First-principles data

Task: estimate the SevenNet-l3i5 (machine-learned potential) result for Ba2 O4 Pt1 [Cmmm].
Answer: volume 20 Å³ per atom

Task: estimate the DFT-PBEsol result for rocksaline MgMoN2 (+1% uniaxial strain along [0001]).
Answer: volume 10 Å³ per atom
Measurements on unstrained MgMoN2 (P63/mmc) find a volume of 9.68 Å³/atom (298 K, diffraction).

Q: What does DFT-PBEsol give for Ca1 La1 Se2 [P4/mmm]?
A: The volume is 26 Å³ per atom.

Q: What does WC give for As1 Ta3 [Pm-3n]?
A: The volume is 17 Å³ per atom.
Experimentally, As1 Ta3 (C2/c) has a volume of 17.00 Å³/atom (diffraction).

Task: estimate the DFT-PBEsol result for Ba1 Ni1 O4 Sr2 [C2/c] (at 5 GPa).
Answer: volume 15 Å³ per atom

Task: estimate the PET-OMat-S (machine-learned potential) result for Pb3 S8 Sn1 [R-3].
Answer: volume 28 Å³ per atom

Q: What does DFT-r2SCAN give for WNi2 [Immm]?
A: The volume is 12 Å³ per atom.

Q: What does DFT-PBEsol give for InGaPAs [R3m] (-3% biaxial strain in the (0001) plane)?
A: The volume is 23 Å³ per atom.

Task: estimate the DFT-r2SCAN result for Nb2TiMo [F-43m].
Answer: volume 17 Å³ per atom

Q: What does DFT-r2SCAN give for Ba6InGaO10 [I-42m] (+1.5% biaxial strain in the (001) plane)?
A: The volume is 18 Å³ per atom.

Task: estimate the vdW-DF3-opt2 result for Sc2InGaN4 [C2/m].
Answer: volume 11 Å³ per atom

Task: estimate the rVV10 result for Br4 Cl1 I3 [Imm2].
Answer: volume 35 Å³ per atom

Task: estimate the DFT-PBEsol result for Ge1 Nb2 O8 Sr1 [C2/m].
Answer: volume 15 Å³ per atom

Q: What does r2SCAN+SOC give for Al1 Si1 Ta1 [Fdd2]?
A: The volume is 15 Å³ per atom.

Task: estimate the r2SCAN+D3(BJ)-ATM result for Ce1 O4 Sn1 [P4/mmm] (-1.5% biaxial strain in the (001) plane).
Answer: volume 12 Å³ per atom

Task: estimate the DFT (LDA) result for cotunnite HfO2 [Pnma] (-2.4% biaxial strain in the (001) plane).
Answer: volume 9 Å³ per atom
Measurements on unstrained HfO2 (P21/c) find a volume of 11.53 Å³/atom (diffraction).

Q: What does optPBE-vdW give for ordered Sn0.6Si0.2Ge0.2 [R3m]?
A: The volume is 31 Å³ per atom.

Q: What does DFT-PBEsol give for CsKRbIrH6 [F-43m]?
A: The volume is 16 Å³ per atom.

Task: estimate the r2SCAN+SOC result for Ga3 Ge1 La2 [Pmm2].
Answer: volume 24 Å³ per atom

Task: estimate the rigid-ion Morse (force field) result for Mg3ZnO4 [Pmm2] (+1.5% biaxial strain in the (001) plane).
Answer: volume 11 Å³ per atom

Task: estimate the r2SCAN+rVV10 result for Ag1 B1 Se1 Te1 [I212121].
Answer: volume 21 Å³ per atom

Q: What does PET-OMat-S (machine-learned potential) give for SrAl2O4 [C2] (+1.5% biaxial strain in the (010) plane)?
A: The volume is 14 Å³ per atom.
In the lab, unstrained SrAl2O4 (P21) shows a volume of 13.71 Å³/atom (diffraction).

Q: What does DFT-HSE06 give for Cu3Au-type Pt3In?
A: The volume is 16 Å³ per atom.
As measured, it has a volume of 15.86 Å³/atom (diffraction).

Q: What does r2SCAN+D3(BJ) give for Al2Se3 [P3m1]?
A: The volume is 23 Å³ per atom.
In experiments on Al2Se3 (Cc), the volume is 24.63 Å³/atom (diffraction).

Q: What does SevenNet-l3i5 (machine-learned potential) give for La1 Na1 O6 Ti2 [R3]?
A: The volume is 12 Å³ per atom.

Task: estimate the DFT-PBEsol result for C2 Mo1 Sc2 [C2/c].
Answer: volume 14 Å³ per atom

Q: What does PBE0 give for Ge1 I2 S1 Sr4 [P2/m]?
A: The volume is 36 Å³ per atom.

Q: What does DFT-r2SCAN give for As2 Bi2 Hg1 In1 [Pm]?
A: The volume is 27 Å³ per atom.

Task: estimate the r2SCAN+rVV10 result for Cd1 Cu4 Zr1 [F-43m].
Answer: volume 14 Å³ per atom

Task: estimate the DFT-PBEsol result for Cd1 Sc2 Si2 [P4/mbm].
Answer: volume 18 Å³ per atom

Q: What does DFT-r2SCAN give for Al2 In1 Lu1 O6 [P-3m1]?
A: The volume is 11 Å³ per atom.

Task: estimate the DFT-PBEsol result for ordered Ba0.25Sr0.75PtNi [Pmm2].
Answer: volume 18 Å³ per atom